DFT results

B2IrV2 (P4/mbm) by r2SCAN → volume 10.3 Å³ per atom
F6K3Y (Fm-3m) by HSE06 → calculated least direct gap 8.04 eV
LiRhBe8 (P-6m2) by PBE → volume 9.1 Å³ per atom
Cu2MgSc2 (P4/mbm) by r2SCAN → volume 18.2 Å³ per atom
Cl9Lu2Rb3 (P-3m1) by HSE06 → calculated band gap 6.12 eV
CsTe (P-62m) by PBE → density 3.90 g/cm³, cohesive energy 2.46 eV/atom
Sr2CoH5 (P4/nmm), gap: HSE06 by the Bethe-Salpeter equation (on r²SCAN's bands) → binding energy of the lowest singlet exciton by the Bethe-Salpeter equation 0.150 eV, height of the first bright exciton above the lowest singlet 0.000 meV, total oscillator strength of the first bright exciton 0.44 per nm³, best-polarised oscillator strength of the first bright exciton 1.3 per nm³, height of the lowest singlet exciton above the lowest triplet 138.3 meV
CrB-type GeY by r2SCAN → volume 22.7 Å³ per atom
parkerite-type Bi2Ni3Se2 by r2SCAN → density 9.15 g/cm³, energy above competing phases -23 meV/atom, cohesive energy 3.60 eV/atom, states at Fermi level 0.31 per eV per atom [measured: density = 9.21 g/cm³ (Bi2Ni3S2 type (parkerite), single crystal, X-ray density, X-ray diffraction)]
S6SnTe2 (P-3) by r²SCAN+rVV10 → calculated least direct gap 1.85 eV
SiF4 (I-43m) by r²SCAN+D4 → volume 14.8 Å³ per atom [measured: volume = 15.83 Å³/atom (diffraction)]
Li2Lu4O7 (C2/c) by r2SCAN → volume 12.6 Å³ per atom
AlReO4 (C2/m) by r2SCAN → bulk modulus 264 GPa
K6OS6Si2 (P2_1/c) by r²SCAN+rVV10 → density 2.14 g/cm³, energy above competing phases -5 meV/atom, cohesive energy 3.99 eV/atom
F6Na2U (P-3) by PET-OMat, harmonic (on a structure that the potential relaxed and DFT didn't) → lowest optical phonon at Γ (negative if imaginary) by a learned potential 59 cm⁻¹, highest phonon at Γ without the LO shift by a learned potential 461 cm⁻¹, lowest phonon among the waves that double the cell (negative if imaginary) by a learned potential 27 cm⁻¹, most imaginary phonon (negative, or 0 if there is none) by a learned potential 0 cm⁻¹, top of the phonon spectrum by a learned potential 471 cm⁻¹, mean phonon frequency by a learned potential 212 cm⁻¹
CsCH3 (P6_3mc) by r2SCAN → density 2.88 g/cm³, energy above competing phases 65 meV/atom, cohesive energy 3.24 eV/atom
Li3O4Sb (P2/c) by PBE → calculated band gap 3.11 eV
K2CuAs (Cmcm) by r²SCAN+rVV10 → volume 27.1 Å³ per atom
BH3O4Sr (Cc) by r²SCAN+rVV10 → energy of formation -2.05 eV per atom
Ag2Cu2O3 (I41/amd) by r2SCAN → largest atomic moment 0.58 μB, magnetisation 0.00 T, lead of parallel spins over the best other order -43 meV per magnetic atom
Na4NiO4 (P-1) by r2SCAN → energy of formation -1.34 eV per atom
CsRbAu2 (Pmmn) by PBE → net moment 0.00 μB per atom
InPdSn2 (Cmce) by r2SCAN → density 8.43 g/cm³, energy above competing phases 60 meV/atom, cohesive energy 3.52 eV/atom, states at Fermi level 0.28 per eV per atom
CuPtSc2 (Fm-3m) by PBE → volume 17.6 Å³ per atom
Au3CsTe3Tl2 (R-3c), NSP calculation by r²SCAN+rVV10 → calculated band gap 1.25 eV
IK5O6 (Cm) by r2SCAN → energy of formation -1.37 eV per atom
UMn2P2 (Pnma) by r2SCAN → density 7.82 g/cm³, energy above competing phases 64 meV/atom, cohesive energy 4.54 eV/atom, states at Fermi level 0.45 per eV per atom
cubic perovskite CdF3Rb by HSE06 → calculated band gap 5.23 eV
FeO6SbV (P4_2nm) by r²SCAN+U → shear modulus 114 GPa, Young's modulus 293 GPa
tetragonal InTe (I4/mcm) by r²SCAN+rVV10 → energy of formation -0.37 eV per atom [measured: formation enthalpy = -17.2 kcal/mol (298 K)]
CaMg2 (Fd-3m) by r2SCAN → energy of formation -0.13 eV per atom [measured: CaMg2 (P63/mmc): formation enthalpy = -38.911 kJ/mol (298 K)]
vacancy-ordered double perovskite Rb2PdBr6 (Fm-3m) by r²SCAN+rVV10 → volume 30.6 Å³ per atom [measured: volume = 27.94 Å³/atom (diffraction)]